Calculations on In2Te3 [Imm2] (on the r2SCAN+rVV10 structure) with G₀W₀@HSE06 yield a calculated least direct gap of 1.30 eV. When In2Te3 (F-43m) is measured, the smallest direct gap is 1.14 eV (298 K).
Calculations on cubic lutetium oxide [Ia-3] with revPBE yield a calculated least direct gap of 3.64 eV. When it is measured, the band gap is 5.8 eV (cubic).
Calculations on sulvanite (Cu3VS4) (at the r2SCAN geometry) with TASK yield a calculated least direct gap of 1.61 eV.
Calculations on α-cadmium sulfate with revTPSS yield a calculated least direct gap of 3.66 eV.
Calculations on orthorhombic I [Cmce] with GGA-PBEsol yield a calculated least direct gap of 1.05 eV. Measurements on it find a band gap of 1.3 eV.
Calculations on cubic rubidium hexaiodotellurate [Fm-3m] with HSEsol yield a calculated least direct gap of 2.13 eV.
Calculations on rhombohedral scandium chloride [R-3] with r²SCAN0 yield a calculated least direct gap of 6.54 eV.
With r²SCANh, we obtain for monoclinic Pb3Bi(PO4)3 [Cc] a calculated least direct gap of 5.10 eV.
Calculations on cubic YIG [Ia-3d] with GGA-PBEsol yield a calculated least direct gap of 0.53 eV. In the lab, it shows a band gap of 3.0 eV.
Calculations on defect chalcopyrite CdGa2S4 [I-4] (on the r2SCAN structure) with LC-ωPBE yield a calculated least direct gap of 8.27 eV. In experiments on it, the smallest direct gap is 3.25 eV (thiogallate, 300 K, forbidden transition, optical).
Calculations on orthorhombic iron orthotitanate [Imma] with HSEsol yield a calculated least direct gap of 1.25 eV. Measurements on Fe2TiO4 (Fd-3m) find a band gap of 2.12 eV.
With r²SCAN, we obtain for tetragonal europium orthovanadate [I4_1/amd] a calculated least direct gap of 1.09 eV.
With B3LYP, we obtain for cubic cesium tin chloride [Pm-3m] a calculated least direct gap of 2.19 eV. In the lab, it shows a band gap of 2.83 eV (cubic perovskite, powder, 300 K, UV-visible diffuse reflectance).
Calculations on CoGa2O4 [Imma] with r²SCANh yield a calculated least direct gap of 2.11 eV.
With an optimally tuned hybrid with spin-orbit coupling, we obtain for CdMoTeO6 [P-421m] (on the r2SCAN+rVV10 structure) a calculated least direct gap of 4.97 eV. In experiments on CdMoTeO6 (P-421m), the band gap is 3.59 eV (tetragonal).
Calculations on Ba5Ta4O15 [P-3m1] (on the r2SCAN structure) with r²SCANh yield a calculated least direct gap of 4.42 eV.
Calculations on cubic thallium vanadium sulfide [I-43m] with GGA-PBE yield a calculated least direct gap of 1.97 eV. When Tl3VS4 (I-43m) is measured, the band gap is 1.76 eV (cubic, photoconductivity).
Calculations on rock-salt barium sulfide (at the r2SCAN+rVV10 geometry) with HSE yield a calculated least direct gap of 3.25 eV. Experimentally, it has a smallest direct gap of 3.94 eV (NaCl structure, 2 K, at X).
Calculations on ZnTe [F-43m] with SCAN yield a calculated least direct gap of 1.59 eV. When ZnTe (F-43m) is measured, the band gap is 2.39 eV (2 K).
Calculations on YCd4O(BO3)3 [Cm] (on the r2SCAN structure) with G₀W₀@r²SCAN yield a calculated least direct gap of 4.50 eV.
With r²SCANh, we obtain for zinc-blende boron phosphide [F-43m] (at the r2SCAN geometry) a calculated least direct gap of 4.18 eV. In the lab, BP (F-43m) shows a smallest direct gap of 4.25 eV (film, photo- and electroreflectance).
With r²SCAN0, we obtain for monoclinic KInSe2 [C2/c] a calculated least direct gap of 3.51 eV. In the lab, KInSe2 (C2/c) shows an optical gap of 2.71 eV (at an unstated temperature, from a Tauc plot of absorption, on a film).
With r²SCAN+D4, we obtain for tetragonal lithium aluminate [P4_12_12] a calculated least direct gap of 5.55 eV.
With PBE0, we obtain for malayaite (CaSnSiO5) a calculated least direct gap of 6.21 eV.